Computed values

We ran LDA on cubic Ba2GaTaO6 (space group Fm-3m) and found that its formation energy is -3.11 eV per atom.
We ran MACE-MPA-0+D3(BJ) (machine-learned potential) on monoclinic ZnCdOS (space group Cc) and found that its average volume per atom is 17.5 Å³ per atom.
We ran MACE-MPA-0 (machine-learned potential) on In2Ga2P2SbAs (space group P2) and found that its formation energy is -0.23 eV per atom.
When monoclinic ordered AlP0.6As0.4 (space group Cm) is calculated with r²SCAN, the average volume per atom is 21.4 Å³ per atom.
When orthorhombic LaLu3S4F4 (space group Imm2) is calculated with PBEsol, the formation energy is -2.91 eV per atom.
When ZnTe (P63mc) is measured, the band gap is 2.3 eV (nanostructure, micro-photoluminescence of single nanowires at room temperature). When wurtzite zinc telluride (space group P63mc) is calculated with HSE06, the computed smallest valence-to-conduction band gap at the same k-point is 2.281 eV.
When orthorhombic In2Al2As3Sb (space group Pmm2) is calculated with PET-OMat-S (machine-learned potential), the Hill-averaged shear modulus G_H is 28.25 GPa, the modulus of elasticity (Hill average) is 71.95 GPa, the VRH Poisson's ratio is 0.273, the H_V (empirical estimate) is 4.266 GPa, the polycrystalline longitudinal elastic wave velocity v_l is 4.402 km/s and the v_t (polycrystal) is 2.458 km/s.
In experiments on Pd2Si (P-62m), the volume is 13.94 Å³/atom (diffraction). We ran rSCAN on Pd2Si (space group Fm-3m) and found that its average volume per atom is 15.4 Å³ per atom.
When K2CuBi (space group Cmcm) is calculated with PBEsol, the conduction-band effective mass is 0.19 m_0.
When Mn3GaN (Pm-3m) is measured, the volume is 11.85 Å³/atom (diffraction). We ran HSE12s on tetragonal manganese gallium nitride (space group P4/mmm) (remark: not the ground state) and found that its average volume per atom is 14.8 Å³ per atom.
We ran r²SCAN on tetragonal Zr2TiAu (space group P4/mmm) (at the lattice parameters of Zr2TiCu) (remark: doubtful) and found that its Fermi velocity averaged over the Fermi surface is 2.837 10⁵ m/s.
When triclinic Cu2InScSe3S (space group P1) is calculated with HSE06, the softest optical mode frequency at q = 0 (negative if unstable) is 57.39 cm⁻¹.
We ran r²SCAN on Na2Pd3Se4 (space group Fmmm) (remark: doubtful: the gap is so narrow that the bands may be inverted) and found that its conduction-band effective mass is 0.37 m_0.
We ran r²SCAN on tetragonal CoNiAg (space group I4mm) and found that its average volume per atom is 13.0 Å³ per atom.
When InGa3P2Sb2 (space group R3m) (+4.5% shear strain between [11-20] and [1-100]) is calculated with SOGGA (remark: without LO-TO splitting), the highest-frequency Γ mode without LO–TO splitting is 352 cm⁻¹.
We ran HSE06 on tetragonal AgAlGeS4 (space group I-4) and found that its conduction-band effective mass is 0.30 m_0.
We ran LDA on orthorhombic TaCo5 (space group Cmmm) (at the lattice parameters of TaRh5) and found that its net magnetization is 0.96 μ_B/atom.
We ran rMS-RPBEl on Mg3Y2Hf (space group P4/mmm) and found that its electronic DOS in a window of about ±0.2 eV centered on the Fermi energy is 0.928 states/eV per atom.
We ran r²SCAN on Rb3YBr6 (space group R-3) and found that its softest optical mode frequency at q = 0 (negative if unstable) is 34.65 cm⁻¹, its orientationally averaged electronic relative permittivity ε_r,∞ is 2.575, its mean long-wavelength refractive index is 1.605 and its refractive index difference n_e − n_o is 0.012.
When orthorhombic LaCo3Pd2 (space group Cmmm) (uniaxially strained by -1% along [010]) is calculated with r2SCAN+rVV10, the average volume per atom is 16.0 Å³ per atom.
We ran HLE16 on monoclinic ZnAgGaTe3 (space group Cm) (remark: doubtful) and found that its hole eff. mass (directional harmonic avg.) is 0.858 m_0.
When rhombohedral BaMgAuAg (space group R3m) is calculated with PBEsol, the softest optical mode frequency at q = 0 (negative if unstable) is 64.55 cm⁻¹, the phonon-limited in-plane resistivity ρ_ab at 300 K is 14.20 μΩ-cm, the phonon resistivity ρ_ph parallel to c at T = 300 K is 32.58 μΩ-cm, the electron-phonon coupling strength λ is 0.355 and the electron mean free path at 300 K is 9.451 nm.
We ran evGW@r2SCAN on monoclinic Na2YBiTe4 (space group P2/m) and found that its computed electronic band gap is 2.23 eV.
When tetragonal AgSnSeF (space group P4/nmm) is calculated with LDA, the hole eff. mass (directional harmonic avg.) is 0.455 m_0.
We ran LDA on hexagonal SrPt3Ga2 (space group P6/mmm) and found that its average volume per atom is 17.7 Å³ per atom.
When trigonal TiSi3C4 (space group P3m1) (uniaxially strained by +2.4% along [1-100]) is calculated with PBEsol, the average volume per atom is 11.1 Å³ per atom.
We ran PET-OMAD-S (machine-learned potential) on rhombohedral ordered ZnS0.75Te0.25 (space group R3m) and found that its average volume per atom is 21.3 Å³ per atom.
When tetragonal PdPt5Cu2 (space group I4/mmm) is calculated with EAM (force field), the bulk modulus K is 256 GPa.
We ran r2SCAN-L on cubic CrAu3 (space group Pm-3m) and found that its electronic DOS in a window of about ±0.2 eV centered on the Fermi energy is 0.372 states/eV per atom, its Fermi velocity averaged over the Fermi surface is 6.289 10⁵ m/s, its spin polarization near the Fermi level is -8.80 % and its max. atomic spin moment m_s is 3.935 μ_B.
We ran r²SCAN on tetragonal ordered AlP0.8Sb0.2 (space group I-4) (remark: without LO-TO splitting) and found that its highest-frequency Γ mode without LO–TO splitting is 430 cm⁻¹.
We ran HSE06 on tetragonal YTiGe (space group P4/nmm) and found that its electronic DOS in a window of about ±0.4 eV centered on the Fermi energy is 0.689 states/eV per atom.
We ran r2SCAN+rVV10 on rhombohedral YNiGa2 (space group R-3m) (at the lattice parameters of YNiSi2) and found that its basal-plane resistivity scaling figure of merit (ρ_0λ) is 10.18 10⁻¹⁶ Ω m² and its product of resistivity and electron mean free path along the c direction is 29.43 10⁻¹⁶ Ω m².